Within LDA, MgAg2SiSe4 (space group I-42m) is found to have a CBM effective mass of 0.10 m_0.

Within r2SCAN+D4, Li2InAlSe4 (space group I-4) is found to have a theoretical band gap of 2.8 eV.

Within HSE, LaAu2Si2 (space group I4/mmm) is found to have a density of states N(E) averaged over approximately E_F ± 0.2 eV of 0.218 states/eV per atom.

Ti2N2O (space group I4/mmm) was studied in HSE, where its theoretical band gap equals 1.8 eV.

Within HSE, VRh (space group P4/mmm) is found to have a softest optical mode frequency at q = 0 (negative if unstable) of 184.5 cm⁻¹.

Within HSE, ScInGa2N4 (space group R-3m) (biaxially strained by +2.4% in the (0001) plane, cell otherwise fixed) is found to have a theoretical minimum direct band gap of 2.602 eV.

Within PBEsol+DMFT, ScFeO3 (space group Amm2) (remark: not the ground state) is found to have a maximum long-time d-shell magnetic moment in the paramagnetic phase of 4.641 Bohr magnetons and a largest instantaneous d-shell magnetic moment of 4.673 Bohr magnetons.

Al2Ge (space group P-3m1) was studied in HSE06+D3(BJ), where its volume equals 18 Å^3/atom.

Within r2SCAN+rVV10, Cs2BaMnBr6 (space group P-3m1) is found to have a theoretical band gap of 3.0 eV.

Within r2SCAN+SOC, Tl3VSe3S (space group R3m) is found to have an energy relative to the composition-weighted average of Tl3VS4 and Tl3VSe4 in their I-43m forms of -1.141 meV atom⁻¹.

Within r2SCAN+D3(BJ)-ATM, MgAs4O8 (space group P-1) is found to have a volume of 14 Å^3/atom.

H4PbNCl3 (space group R3) (+1.12% shear strain between [1-100] and [0001]) was studied in r²SCAN, where its theoretical band gap equals 3.1 eV.

As measured, Nb0.5Zr0.5 (alloy, Im-3m) has a resistivity of 63 μΩ cm (polycrystal, 273 K, alloy wire). As measured, Nb0.5Zr0.5 (alloy, bcc, Im-3m) has an electron–phonon coupling constant of 0.88 (by McMillan's formula). Within GGA-PBEsol, ZrNb (space group P4/nmm) is found to have a phonon-limited basal-plane resistivity at 300 K of 36.36 μΩ-cm, a phonon-induced electrical resistivity in the c direction at 300 K of 58.13 μΩ-cm, a λ of 1.544 and an electronic mean free path at T = 300 K of 1.641 nm.

Within HISS, LiLa2AuO2Te2 (space group P-4m2) (+1.5% biaxial strain in the (001) plane) is found to have a theoretical minimum direct band gap of 2.509 eV, a strain energy of 3.793 meV atom⁻¹ and an average in-plane stress (tensile positive) of 1.835 GPa.

Measurements on MgZn3O4 (alloy, P63mc) find a band gap of 3.83 eV (film, optical absorption). MgZn3O4 (space group P-4m2) was studied in LDA, where its theoretical band gap equals 1.2 eV.

Cs2CoCl6 (space group Fm-3m) was studied in r²SCAN, where its magnetic moment equals 0.1 μB per atom.

Co3Si (space group P6_3/mmc) (+2.4% [0001] uniaxial strain, lateral dimensions fixed) was studied in GFN1-xTB (tight binding), where its strain energy equals 8.151 meV atom⁻¹ and its tension-positive uniaxial stress equals 8.194 GPa.

Within MACE-MPA-0 (machine-learned potential), Cr2MoSi (space group Ama2) is found to have a K_0 of 241 GPa.

IrNi2Ag (space group R-3m) was studied in GGA-PBEsol, where its Debye temperature Θ_D from the average sound velocity equals 375.4 K.

Ta2Nb2CN (space group P3m1) ((11-20) plane strained biaxially by -2%) was studied in r²SCAN, where its softest optical mode frequency at q = 0 (negative if unstable) equals 73.97 cm⁻¹.

Within GGA-PBEsol, Hg2Al3GaSe4 (space group Cm) is found to have a volume of 27 Å^3/atom.

CdScAsS (space group R3m) was studied in GGA-PBEsol (remark: doubtful: it relaxed to a cell whose proportions differ from the given one's by over 8%), where its volume equals 26 Å^3/atom.

Mg2HgZnS4 (space group P-4m2) was studied in BEEF-vdW (remark: without LO-TO splitting), where its highest optical phonon frequency at Γ equals 383 cm⁻¹.

Within MACE-MPA-0 (machine-learned potential), MnFeAl2 (space group P4/mmm) (+2% biaxial strain in the (100) plane, other dimensions held) is found to have a strain energy of 7.646 meV atom⁻¹ and an average in-plane stress (tensile positive) of 4.668 GPa.